Simulation summary

Formula  Symmetry  Case  lab value  Functional  Remark  V/N [A^3/atom]
BeAs<sub>2</sub>  C2/c  at a pressure of 8 GPa  -  PBEsol  -  17.2
Sr<sub>2</sub>Mg<sub>2</sub>SiGe  Pmc2<sub>1</sub>  -  -  r2SCAN  -  25.5
MgPd<sub>4</sub>Ag<sub>4</sub>  I4/mmm  -  -  r2SCAN  -  16.1
C<sub>3</sub>H<sub>9</sub>ClSn  P2<sub>1</sub>/m  -  -  PET-OMat-S+D3(BJ) (machine-learned potential)  -  11.7
Ag<sub>2</sub>CdSnSSe<sub>3</sub>  Aem2  -  -  PBEsol  -  26.4
MnPt<sub>9</sub>Au<sub>2</sub>  P4/mmm  (100)-plane biaxial strain: -1.5%  -  MACE-MPA-0 (machine-learned potential)  -  15.7
SOCl<sub>2</sub>  P2<sub>1</sub>/c  -  -  r2SCAN+D3(BJ)  -  23.0
fluorite-type PtAl<sub>2</sub>  Fm-3m  -  volume 17.20 Å³/atom (diffraction)  PBEsol  -  17.0
C<sub>6</sub>H<sub>5</sub>N<sub>3</sub>OS  P2<sub>1</sub>  at a pressure of 6 GPa  C6H5N3OS (P21) at ambient pressure: volume 10.86 Å³/atom (diffraction)  PET-MAD-S 1.6+D3(BJ) (machine-learned potential)  -  8.2
LaSO  Cmce  -  volume 19.43 Å³/atom (diffraction)  mBEEF  -  19.6
LiFeC<sub>2</sub>O<sub>6</sub>  R-3  -  -  PET-OMat-S (machine-learned potential)  not the ground state  9.7
AgAuS<sub>2</sub>  C2/m  -  -  r2SCAN+rVV10  -  20.1